Calculated properties

1. V6MoRh (space group Cmmm, no. 65): r²SCAN+SOC computed electronic band gap 0.00 eV
2. montroydite (HgO) (space group Pnma, no. 62), ε_biax = +1% in the (001) plane: HSE06+D3 computed electronic band gap 2.59 eV [expt.: unstrained HgO (Pnma): band gap 2.19 eV (powder, photoconductivity)]
3. La2RuPd (space group Amm2, no. 38): DFT (PBEsol) DOS near E_F (about ±0.2 eV) 0.514 states/eV per atom, average Fermi velocity 3.675 10⁵ m/s, Hill shear modulus 19.01 GPa, E_VRH 52.58 GPa, ħω_p (directional average) 3.091 eV, ρ × λ (directional average) 21.91 10⁻¹⁶ Ω m²
4. CaSe2 (space group C2/c): OFR2 average volume per atom 25.0 Å^3/atom